Calculated properties

* Cu5Zn4Sn in P4/mmm: DFT (r2SCAN) calculated band gap E$_g$ 0.00 eV
* L12 TiCo$_3$, +2.4% [111] uniaxial strain: DFT-LDA mean density of states in a window of roughly ±0.2 eV centred on E$_F$ 1.363 states/eV per atom, average electron speed at the Fermi level 2.405 10⁵ m/s, spin polarisation in the vicinity of the Fermi level -9.31 %, largest local magnetic moment (spin contribution) 0.098 μ_B
* CaGd$_2$Zn$_6$ in P6/mmm, #191: DFT (PBEsol) formation energy per atom -0.33 eV atom⁻¹
* magnesium germanium nitride in R$\bar{3}$m, #166, +1% [1$\bar{1}$00] uniaxial strain: DD-r²SCANH calculated band gap E$_g$ 4.34 eV; vs experiment: MgGeN2 (Pna21): band gap 4.28 eV (film, optical transmittance)
* Au$_2$CuAlTe$_4$ in Aem2, #39, at a pressure of 1.5 GPa: DFT (r2SCAN) average volume per atom 27.9 Å³ per atom
* Hf4Ni3Zn in P4/mmm: DFT (PBEsol) formation energy per atom -0.36 eV atom⁻¹
* nickel metaborate in C2/c, #15, ↑↑↓↓ spin order: PBE0-1/3 calculated band gap E$_g$ 7.55 eV
* ordered Ga$_{0.5}$Al$_{0.5}$As$_{0.75}$Sb$_{0.25}$ in P3m1, #156: HISS (remark: without LO-TO splitting) ω$_{max}$(Γ) 379 cm^-1
* Cs2FeBrF6 in I4/mmm, -1.2% uniaxial strain along [110]: DFT (r2SCAN) unit-cell parameter a 7.002 Å, unit-cell edge length c 8.067 Å, density 4.329 g/cm^3, mean nearest-neighbor separation 2.187 Å, shortest Cs–neighbor distance in the first coordination shell 3.235 Å, distance from cesium to the furthest atom in its first coordination sphere 3.501 Å
* ordered MnPd$_2$Si$_{0.5}$Ge$_{0.5}$ in Amm2, #38, opposite spins on successive (010) layers: DFT (PBEsol) net spin moment 0.00 μB/atom
* C$_7$H$_5$NO$_5$ in P$\bar{1}$, #2, (001) biaxial strain, ε = +0.75%: r²SCAN+D3(BJ)-ATM (remark: doubtful) directional harmonic mean hole mass ⟨1/m$_h$*⟩⁻¹ 3.662 m_e
* ZrTeBrI in R3m, #160: rVV10 CBM effective mass 0.99 m_e
* Tl3AsS3 in R3m, +1.6% biaxial strain in the (0001) plane: DFT (PBEsol) (remark: without LO-TO splitting) ω$_{max}$(Γ) 342 cm^-1; vs experiment: unstrained Tl3AsS3 (R3m): highest zone-centre phonon 357 cm⁻¹ (powder, 77 K, infrared absorption)
* Au$_3$AlSbBi in P2$_1$/m, #11: PET-MAD-S 1.6 (machine-learned potential) (remark: doubtful: it relaxed to a cell whose proportions differ from the given one's by over 8%) formation energy per atom -0.08 eV atom⁻¹
* silver arsenate in R3c, #161, -0.5% [11$\bar{2}$0] uniaxial strain: DFT (PBEsol) average volume per atom 14.2 Å³ per atom; vs experiment: unstrained Ag3AsO4 (P-43n): volume 14.31 Å³/atom (diffraction)
* MgLi$_2$SiTe$_4$ in I$\bar{4}$2m, #121: TASK calculated band gap E$_g$ 2.56 eV
* IrRu$_3$Ge$_4$ in R3, #146: PET-OMat-S (machine-learned potential) formation energy per atom -0.24 eV atom⁻¹
* Sc$_2$FeGa$_4$Sn$_2$ in I4/mmm, #139, (001) biaxial strain, ε = +0.75%: DFT (r2SCAN) average volume per atom 19.1 Å³ per atom
* Ga6P3AsSb2 in P3m1: hybrid DFT (HSE06) calculated smallest direct gap 0.371 eV, directional harmonic mean hole mass ⟨1/m$_h$*⟩⁻¹ 0.166 m_e
* Ba$_5$Ga$_5$Sn in P$\bar{6}$m2, #187, (0001) biaxial strain, ε = +3.6%: DFT-LDA mean density of states in a window of roughly ±0.4 eV centred on E$_F$ 0.429 states/eV per atom, mean biaxial stress (tension positive) 1.619 GPa
* Sn$_2$CuIn$_2$ in C2/m, #12: DFT (PBEsol) average of the 12 shortest interatomic distances from the Sn site 3.504 Å
* Hf$_3$Zr$_2$In$_3$ in Immm, #71, in the unit cell of Hf$_3$Ti$_2$In$_3$: MACE-MPA-0 (machine-learned potential) incompressibility 146 GPa
* Y$_4$N$_3$ in R$\bar{3}$m, #166, at a pressure of 16 GPa: DFT (r2SCAN) (remark: doubtful: the average over energy may be far from the value at the Fermi level itself, and can even change the other way) mean density of states in a window of roughly ±0.2 eV centred on E$_F$ 0.229 states/eV per atom
* MgPbSnTe$_3$ in P3m1, #156, -1.5% [0001] uniaxial strain: DFT (r2SCAN) total energy per atom referenced to zero strain 1.110 meV atom⁻¹, uniaxial stress σ (positive in tension) -0.738 GPa
* MgSn$_3$S$_2$Se$_2$ in R$\bar{3}$m, #166: DFT (r2SCAN) formation energy per atom -0.66 eV atom⁻¹
* BaGe$_2$As$_2$ in P4$_2$mc, #105, shear strain of +4.5% between the [001] and [100] directions: DFT (r2SCAN) total energy per atom referenced to zero strain 5.363 meV atom⁻¹, shear stress τ 1.411 GPa
* BaSrHgPb in F$\bar{4}$3m, #216: DFT-LDA v$_L$ (polycrystal) 2.762 km s⁻¹, v$_t$ (polycrystal) 1.563 km s⁻¹, Debye temperature from elastic constants 161.7 K
* Zn2SeS in Pmc21: evGW0@r²SCAN photon energy at which the absorption coefficient reaches 10 μm⁻¹ 4.549 eV, reflectance at 589 nm 16.99 %, refractive index at 589 nm 2.403, absorption index k at 589 nm 0.000, refractive index at 193 nm 3.058, absorption index k at 193 nm 1.727
* Ti5Mo4 in P-3m1, +1.2% biaxial strain in the (10-10) plane: EAM (force field) average volume per atom 16.8 Å³ per atom
* C$_6$H$_6$BrN in P2$_1$/m, #11: rVV10 (remark: doubtful) directional harmonic mean hole mass ⟨1/m$_h$*⟩⁻¹ 4.573 m_e
* Fe$_9$Al$_2$Pt in P$\bar{3}$m1, #164: PET-OMat-S (machine-learned potential) Hill shear modulus 36.71 GPa, Young's modulus (Voigt–Reuss–Hill average) 101.3 GPa, elastic stiffness coefficient c$_{11}$ 240.7 GPa, elastic stiffness coefficient c$_{12}$ 110.6 GPa, elastic stiffness coefficient c$_{13}$ 77.42 GPa, elastic stiffness coefficient c$_{33}$ 259.8 GPa
* BaIrSn in P4/nmm, #129: BLYP mean density of states in a window of roughly ±0.2 eV centred on E$_F$ 0.633 states/eV per atom